Calculations on rock-salt LiCl in Fm-3m with GGA-PBEsol yield a V/N of 16 Å3/atom. When it is measured, the volume is 17.00 Å³/atom (diffraction). Calculations on wurtzite ZnS in P63mc (started as wurtzite) with PET-OMAD-S (machine-learned potential) yield an elastic Debye temperature θD of 358.2 K. Measurements on ZnS (phase not stated) find a Debye temperature of 315 K (calorimetric, low-temperature limit). With GGA-PBEsol, we obtain for NbP in Cmcm an electrical resistivity at 300 K of 29 μΩ·cm. Measurements on NbP (non-centrosymmetric tetragonal, I41md) find a resistivity of 33 μΩ cm (single crystal, 300 K, electrical transport). With GGA-PBEsol, we obtain for WGeSi in Fdd2, orthorhombic a V/N of 14 Å3/atom. Calculations on D022 tantalum trialuminide in I4/mmm, tetragonal with GGA-PBEsol yield a V/N of 16 Å3/atom. Measurements on it find a volume of 15.75 Å³/atom (293 K, diffraction). Calculations on PtAu in P4/mmm with GGA-PBEsol (remark: doubtful) yield an electronic density of states near the Fermi level (within about 0.4 eV) of 0.818 states/eV per atom. With HSEsol, we obtain for TiSi3C4 in P3m1, trigonal a computed energy gap of 1.7 eV. With GGA-PBEsol, we obtain for Mo2Ta in I4/mmm, tetragonal (on the lattice of TaNi2) a mean nearest-neighbour distance of 2.562 Å and an average distance from the Mo site to its 10 nearest neighbors of 2.574 Å. Calculations on rock-salt hafnium(IV) carbide in Fm-3m, cubic with GGA-PBE (remark: without LO-TO splitting) yield a maximum zone-center phonon frequency (no LO-TO splitting) of 427 cm^-1. Calculations on Zn2CaP2 in P-3m1, trigonal with HSE06@PBE yield a computed energy gap of 1.6 eV. With GGA-PBEsol, we obtain for CdZnTe2 in R3m (remark: without LO-TO splitting) a maximum zone-center phonon frequency (no LO-TO splitting) of 175 cm^-1. With GW (G0W0 from PBE), we obtain for AlB2N2P in I-4m2, tetragonal (+2.4% biaxial strain in the (001) plane) a computed energy gap of 2.1 eV. Calculations on Mo3Ti in P4/mmm, tetragonal with GGA-PBEsol (remark: without LO-TO splitting) yield a maximum zone-center phonon frequency (no LO-TO splitting) of 309 cm^-1. Calculations on zinc-blende cadmium(II) telluride in F-43m, cubic (+1.2% biaxial strain in the (001) plane) with WC yield an electron effective mass m* of 0.05 mₑ. When unstrained CdTe (F-43m) is measured, the electron mass is 0.11 m_e (298 K). With GW (G0W0 from PBE), we obtain for GeSi3 in P3m1, trigonal (+1.6% biaxial strain in the (0001) plane, other dimensions held) a computed energy gap of 0.8 eV. Calculations on half-Heusler PdTiGe with PET-OMat-S+D3(BJ) (machine-learned potential) (remark: without LO-TO splitting) yield a maximum zone-center phonon frequency (no LO-TO splitting) of 257 cm^-1. Calculations on fcc palladium (at 8 GPa) with GGA-PBEsol yield a bulk modulus of 246 GPa. Experiment gives Pd (fcc, Fm-3m) at ambient pressure a bulk modulus of 187 GPa (298 K, annealed). With GGA-PBEsol, we obtain for CoRuSi2 in P4/mmm, tetragonal an elastic Debye temperature θD of 500.2 K. With PET-OMat-S (machine-learned potential), we obtain for AlRhRuNb in P4mm, tetragonal a formation energy from the elements of -0.6 eV/atom. With PET-OMAD-S (machine-learned potential), we obtain for MgPb3S4 in Pm-3m an elastic Debye temperature θD of 244.9 K. With PBE0, we obtain for alpha-quartz SiO2 in P3121 a computed minimum direct band gap of 8.630 eV. In the lab, SiO2 (P42/mnm) shows an optical gap of 8.75 eV (single crystal, 290 K, optical absorption threshold). Calculations on PbS (lead monosulfide) in P6_3/mmc, hexagonal with GGA-PBEsol yield a bulk modulus of 58 GPa. As measured, PbS (alpha, rock salt (B1), Fm-3m) has a bulk modulus of 51 GPa (angle-dispersive powder XRD in DAC). With GGA-PBE, we obtain for NbTiB in P3m1, trigonal a formation energy from the elements of -0.3 eV/atom. With GGA-PBEsol, we obtain for AlCuPt in P3m1, trigonal an elastic modulus C13 of 125.4 GPa, an elastic modulus C33 of 311.6 GPa, an elastic modulus C44 of 61.47 GPa, a Drude plasma energy ħω_p averaged over directions of 7.003 eV, a basal-plane Drude plasma energy ħω_p of 6.643 eV and a bare c-axis plasma frequency ωp,c of 7.674 eV. With GGA-PBE, we obtain for InYN2 in P-4m2, tetragonal a bulk modulus of 113 GPa. With r2SCAN meta-GGA, we obtain for AlB2-type MgB2 in P6/mmm (at 10 GPa) a (ρλ)_ab of 8.311 10⁻¹⁶ Ω m² and a bulk resistivity × MFP, c direction of 10.25 10⁻¹⁶ Ω m². With GW (G0W0 from PBE), we obtain for γ-CuBr in F-43m a computed minimum direct band gap of 1.303 eV. In the lab, it shows a band gap of 2.99 eV (zincblende). With DFT-LDA, we obtain for Cu2CaSi2 in I4/mmm, tetragonal a V/N of 15 Å3/atom. As measured, Cu2CaSi2 (I4/mmm) has a volume of 16.32 Å³/atom (diffraction). With r2SCAN meta-GGA, we obtain for hexagonal vanadium diboride a lowest optical phonon frequency at Γ (imaginary shown as negative) of 476.6 cm^-1. With r2SCAN meta-GGA, we obtain for MoW2 in I4/mmm, tetragonal a V/N of 16 Å3/atom. Calculations on defect chalcopyrite cadmium gallium telluride with PET-OMAD-S (machine-learned potential) yield an elastic modulus C44 of 26.07 GPa, a Poisson's ratio (Hill) of 0.248, an aggregate compressional wave velocity VP of 3.024 km/s, a transverse sound velocity vt of the polycrystalline aggregate of 1.751 km/s and an elastic Debye temperature θD of 183.6 K. With PET-OMAD-S (machine-learned potential), we obtain for antifluorite dimagnesium plumbide a bulk modulus of 39 GPa. In the lab, it shows a bulk modulus of 38.6 GPa.